Calculated properties

At the r2SCAN+rVV10 level, Ca2Ag2ZnNi7 (space group Pm) shows a heat of formation of -0.05 eV atom⁻¹.
According to DFT-PBEsol, U2Pd2Sn (space group P4/mbm, #127) has a crystal density of 12.74 g cm⁻³, a nearest-neighbor distance averaged over all atoms of 2.818 angstrom, a lattice constant a of 7.430 angstrom, a lattice constant c of 3.815 angstrom and an avg. NN distance at the Pd site (9 neighbors) of 2.896 angstrom. As measured, U2Pd2Sn (P4/mbm) has a = 7.603 Å (X-ray diffraction).
At the DFT-r2SCAN level, Ru6In5Sn (space group Cmmm, #65) shows a maximum first-shell bond length around tin of 2.749 angstrom.
At the DFT-PBEsol level, Co4Ga3Sn (space group P4/mmm) (-1.5% uniaxial strain along [100]) shows a N(E) within ~0.2 eV of E_F of 0.614 states/eV per atom, a strain energy of 1.747 meV atom⁻¹ and a uniaxial stress σ (positive in tension) of -2.970 GPa.
According to vdW-DF2, PdCo2PtGe2 (space group Amm2, #38) (at 4.5 GPa) has a N(E) within ~0.4 eV of E_F of 0.681 states/eV per atom and a maximum local spin moment of 1.075 μ_B.
According to BLYP, tin telluride (space group I41md, #109) has an average volume per atom of 36.9 Å3/atom. As measured, SnTe (Fm-3m) has a volume of 31.45 Å³/atom (diffraction).
According to MACE-MPA-0 (machine-learned potential), ordered Sn0.25Si0.75S2 (space group C2, #5) has an average volume per atom of 24.8 Å3/atom.
At the DFT-r2SCAN level, RbPtO6I (space group P-31m, #162) shows an average volume per atom of 17.5 Å3/atom.
According to MACE-MPA-0 (machine-learned potential), Co3In2B2 (space group Cmmm, #65) has an average volume per atom of 11.8 Å3/atom.
At the RPA@PBEsol level, Pd5CuP (space group P4/mmm) (remark: doubtful: it includes the strain energy of another functional's geometry) shows a heat of formation of -0.32 eV atom⁻¹.
At the vdW-DF3-opt2 level, ScNbCN (space group P-6m2, #187) shows a heat of formation of -1.25 eV atom⁻¹.
At the DFT-HSE06 level, Zr3VC2P2 (space group P-3m1, #164) shows a calculated energy gap of 0.00 eV.
According to DFT-r2SCAN, TiPd3 (space group Pmmn, #59) has an average volume per atom of 14.9 Å3/atom. Measurements on TiPd3 (Pm-3m) find a volume of 13.94 Å³/atom (diffraction).
According to MN15-L, NbMoRuCo (space group F-43m, #216) has a total magnetic moment per atom of 0.86 Bohr magnetons per atom.
At the DFT-r2SCAN level, PbTiGeO5 (space group C2/c, #15) (remark: doubtful: two programs disagree under PBEsol) shows a minimum first-shell distance around O of 1.760 angstrom.
According to DFT-PBEsol, La3LuBiSb3 (space group Amm2, #38) (+1.5% biaxial strain in the (001) plane, other dimensions held) has a calculated energy gap of 0.00 eV.
At the BEEF-vdW level, vysotskite (palladium sulfide) (space group P42/m, #84) (+1.2% uniaxial strain along [100]) shows a strain energy of 0.684 meV atom⁻¹ and a uniaxial stress σ (positive in tension) of 1.077 GPa.
At the HSE06+D3 level, C30H20 (space group P-1, #2) (remark: doubtful) shows an average electron effective mass of 5.17 m_e.
According to DFT-r2SCAN, TaW2S4Se2 (space group P3m1, #156) (+1.5% biaxial strain in the (0001) plane) has a N(E) within ~0.2 eV of E_F of 0.270 states/eV per atom.
At the DFT-PBEsol level, Hf3TaN (space group Pm-3m, #221) shows a Poisson's ratio ν_H in the Hill approximation of 0.258, a longitudinal sound velocity v_l (polycrystalline) of 4.767 km s⁻¹, a polycrystalline transverse sound velocity of 2.720 km s⁻¹ and a Debye temperature (elastic) of 349.8 K.
At the DFT-HSE06 level, LaCoPtSi2 (space group P4/nmm, #129) (on the lattice of LaIrPtSi2) shows a N(E) within ~0.2 eV of E_F of 0.392 states/eV per atom, a degree of spin polarisation around E_F of -1.85 % and a maximum local spin moment of 1.086 μ_B.
At the MACE-MPA-0 (machine-learned potential) level, Cd3Sn2SSe4 (space group R3m) shows an average volume per atom of 32.0 Å3/atom.
According to PET-OMat-S (machine-learned potential), CrCu3 (space group Pmmn, #59) (+1% biaxial strain in the (001) plane) has a strain energy of 1.654 meV atom⁻¹ and an avg. in-plane stress (+ = tension) of 2.108 GPa.
According to MACE-MPA-0 (machine-learned potential), IrGa2Al6 (space group P-62m, #189) has a stiffness matrix element C44 of 24.13 GPa, a Poisson's ratio ν_H in the Hill approximation of 0.382, a longitudinal sound velocity v_l (polycrystalline) of 4.810 km s⁻¹, a polycrystalline transverse sound velocity of 2.102 km s⁻¹ and a Debye temperature (elastic) of 277.2 K.
According to DFT-r2SCAN, Y4V3GaO12 (space group P-1) has a N(E) within ~0.4 eV of E_F of 0.328 states/eV per atom, a degree of spin polarisation around E_F of 100 % and a maximum local spin moment of 1.881 μ_B.
According to rev-vdW-DF2, Zr4NiPd3P4 (space group Fmm2) has a N(E) within ~0.4 eV of E_F of 0.562 states/eV per atom.
At the LAK level, K5HBr4 (space group R-3m, #166) shows a calculated lowest direct bandgap of 4.106 eV.
According to DFT-r2SCAN, W2Pt3 (space group P3m1, #156) (at 12 GPa) has an average volume per atom of 15.0 Å3/atom.
At the MACE-MPA-0 (machine-learned potential) level, TiMo2AlC2 MAX phase shows an average volume per atom of 12.1 Å3/atom.
According to MACE-MPA-0 (machine-learned potential), Fe5Co6Ga (space group Cmmm, #65) has a Voigt–Reuss–Hill shear modulus of 106.5 GPa, a Hill Young's modulus E_H of 272.4 GPa, a Poisson's ratio ν_H in the Hill approximation of 0.279, a longitudinal sound velocity v_l (polycrystalline) of 6.479 km s⁻¹, a polycrystalline transverse sound velocity of 3.587 km s⁻¹ and a Debye temperature (elastic) of 523.4 K.
At the DFT-PBEsol level, Fe3PdPtNi7 (space group Pmmm, #47) shows a heat of formation of -0.06 eV atom⁻¹.
According to EAM (force field), Cu2PtAl3 (space group P4/mmm, #123) (remark: doubtful: it relaxed to a cell whose proportions differ from the given one's by over 8%) has an average volume per atom of 14.8 Å3/atom.